DFT (r2SCAN) predicts that Au2CuPd8 in C2/m, #12 has a bulk modulus of 175 GPa.
r2SCAN+U+rVV10 gives W2Y5O12 in C2/m, #12 a bulk modulus of 177 GPa.
DFT (r2SCAN) gives NiHg2TeO6 in R-3, #148 a bulk modulus of 156 GPa.
r2SCAN+rVV10 predicts that CdBiRbTe3 in Cmcm, #63 has a bulk modulus of 22 GPa.
r2SCAN+rVV10 predicts that ZrY4N5 in I4/m, #87 has a bulk modulus of 191 GPa.
DFT (r2SCAN) gives Bi2Pd4Sr in P4_2/mnm, #136 a bulk modulus of 91 GPa.
DFT (r2SCAN) predicts that Mg6AgIn3 in P21/m has a bulk modulus of 48 GPa.
r2SCAN+rVV10 predicts that cadmium thiogallate (Ga2CdS4) has a bulk modulus of 46 GPa.
DFT (r2SCAN) predicts that GaNiV in P6_3/mmc, #194 has a bulk modulus of 157 GPa.
DFT (r2SCAN) gives NbCuS2 in P6_3mc, #186 a bulk modulus of 129 GPa.
r2SCAN+rVV10 predicts that Zr6CO2 in P-31m, #162 has a bulk modulus of 169 GPa.
r2SCAN+rVV10 gives monoclinic VInO4 in C2/m, #12 a bulk modulus of 133 GPa. In experiments on VInO4 (Cmcm), the bulk modulus is 69 GPa (powder, synchrotron X-ray diffraction in a diamond-anvil cell).
DFT (r2SCAN) predicts that Rh2BaGe2 in I4/mmm, #139 has a bulk modulus of 71 GPa.
DFT (r2SCAN) predicts that tetragonal InLiO2 has a bulk modulus of 108 GPa.
DFT (r2SCAN) predicts that YThZn17 in R3m has a bulk modulus of 99 GPa.
DFT-PBEsol gives Y5S4 in I4/m, #87 a bulk modulus of 89 GPa.
DFT (r2SCAN) gives TiZrLi4N4 in P-3m1, #164 a bulk modulus of 140 GPa.
DFT (r2SCAN) predicts that Ti4GeN2 in Cmcm has a bulk modulus of 201 GPa.
DFT (r2SCAN) predicts that Nb5S2 in I4/mmm, #139 has a bulk modulus of 83 GPa.
DFT (r2SCAN) predicts that Hf3TiN in C2/m has a bulk modulus of 144 GPa.
r2SCAN+U gives Mn16O31F in Fmm2, #42 a bulk modulus of 235 GPa.
DFT (r2SCAN) gives Co4Mn3Ge in P4/mmm, #123 a bulk modulus of 207 GPa.
DFT (LDA) predicts that BeZn3Se4 in P-43m, #215 has a bulk modulus of 74 GPa.
DFT (r2SCAN) gives Al4RhLa2Si2 in I4/mmm, #139 a bulk modulus of 86 GPa.